Calculated properties

* orthorhombic Ba$_3$PdCd$_3$ (Imm2): r2SCAN net magnetic moment μ 0.00 μB per atom
* tetragonal CuCd$_2$BSe$_4$ (I$\bar{4}$): r2SCAN+rVV10 ρ$_{calc}$ 5.83 g/cc, decomposition energy ΔE$_d$ (compound minus competing phases) 49 meV/atom, cohesive energy 3.40 eV/atom
* cubic Ru$_{16}$Si$_{15}$Sb (Fm$\bar{3}$m): r2SCAN ρ$_{calc}$ 8.84 g/cc, decomposition energy ΔE$_d$ (compound minus competing phases) 74 meV/atom, cohesive energy 5.97 eV/atom, total density of states (TDOS) at E$_F$ 0.14 per eV per atom
* orthorhombic Ba$_4$GaTaO$_8$ (Cmmm): HSE06 computed VBM–CBM gap 4.84 eV
* orthorhombic Fe$_3$Co$_3$Si$_2$ (Pmmm): r2SCAN largest atom-resolved magnetic moment 2.95 Bohr magnetons, net magnetization 1.47 T, abs(P(E$_F$)) 49 %, energetic preference for ferromagnetism over the lowest-lying alternative ordering 110 meV per magnetic atom; vs expt.: Fe1.5Co1.5Si (alloy, Fm-3m): saturation moment per atom = 1.405 μB (1.8 K, SQUID magnetometry)
* AgZnGaTe3 (I-42d): HSE06 computed direct band gap 1.30 eV, computed fundamental gap including spin–orbit effects 1.05 eV, ρ$_{calc}$ 5.73 g/cc, decomposition energy ΔE$_d$ (compound minus competing phases) 9 meV/atom
* orthorhombic Ni$_2$Ge (013) surface (Pnma), NSP calculation: r2SCAN work function 4.94 eV
* orthorhombic Ir$_3$B$_2$ (Fdd2): PBEsol B$_0$ 304 GPa
* rhombohedral Sb$_2$AsTe (11$\bar{2}$3) surface (R$\bar{3}$m): r2SCAN+rVV10 surface energy γ 0.34 J/m²
* tetragonal HfNb$_4$Sb$_4$ (210) surface (I4/m): r2SCAN surface energy γ 1.05 J/m²
* rhombohedral Rb$_2$Sn$_2$O$_3$ (R$\bar{3}$m): rev-vdW-DF2 net magnetic moment μ 0.00 μB per atom
* Rb2Pd3PtO6 (R-3m), (0001) surface: r2SCAN ionization potential (IP) 0.71 eV
* rhombohedral HfTiC$_2$ (10$\bar{1}$4) surface (R$\bar{3}$m): r2SCAN surface energy γ 1.77 J/m²
* La4AsTe3 (Cmmm): r2SCAN volume 33.2 Å^3/atom
* orthorhombic TiRu$_7$O$_{16}$ (Immm), neutral oxygen vacancy, under oxygen-rich conditions: r2SCAN formation energy E$_f$ 3.55 eV
* Mn4FeGe (Cm): r2SCAN largest atom-resolved magnetic moment 3.56 Bohr magnetons, net magnetization 0.00 T, abs(P(E$_F$)) 0.00 %, energetic preference for ferromagnetism over the lowest-lying alternative ordering -135 meV per magnetic atom